Calculated properties

Ba4Zr2SnPbO12 (I4/mmm); DFT-PBE; conduction-band effective mass 0.26 mₑ
Hf3CN2 (P2/m, #10), substitutional oxygen impurity at the nitrogen site (site 2 of 3), 1/8 substitution; DFT (r2SCAN); substitutional energy -1.01 eV
CuBiSCl2 (Cmcm, #63); HSEsol; theoretical min. direct gap 1.616 eV [expt.: band gap 1.44 eV (polycrystal, optical transmission)]
rock salt SnTe, (001) face, 15.7 Å thick; DFT (LDA); EA 4.14 eV [expt.: SnTe (cubic, Fm-3m): electron affinity 4.5 eV (298 K)]
ScTaFe (Fmmm, #69), (110) face, 9.0 Å thick; DFT-PBEsol (remark: doubtful); density of states within about 0.2 eV of the Fermi energy 1.341 states/eV per atom
SrZrPd2Sb2 (R3m, #160); DFT-PBEsol; B0 74 GPa
CoAsP (P21, #4), (100) face, 5.2 Å thick; DFT-PBE; work function 4.69 eV
TaPbSe2 (P-6m2), (11-20) surface, 3.4 Å film; DFT-PBE (remark: doubtful: it includes the strain energy of another functional's geometry); surface energy σ 0.76 J/m²
HfZrCN (P4/mmm), neutral N interstitial, 32-atom cell, from the pure elements; DFT-PBEsol; defect formation energy 2.89 eV
SnPbTe2 (P4/nmm, #129), neutral lead on the tellurium site (next to 5 Pb and 1 Sn), 32-atom host supercell; DFT-PBEsol (remark: doubtful); net magnetic moment of the simulation cell (spin only) 0.305 μ_B; largest atomic spin magnetic moment 0.037 μ_B
In2AlAsSb2 (Imm2, #44); DFT-PBEsol (remark: doubtful: it includes the strain energy of another functional's geometry); formation energy -0.14 eV per atom
ordered ZrGe0.5Si0.5O4 (I-4, #82), neutral zirconium-site vacancy (site 1 of 2), 24-atom host supercell; DFT-PBE (remark: doubtful); net magnetic moment of the simulation cell (spin only) 4 μ_B; largest atomic spin magnetic moment 0.471 μ_B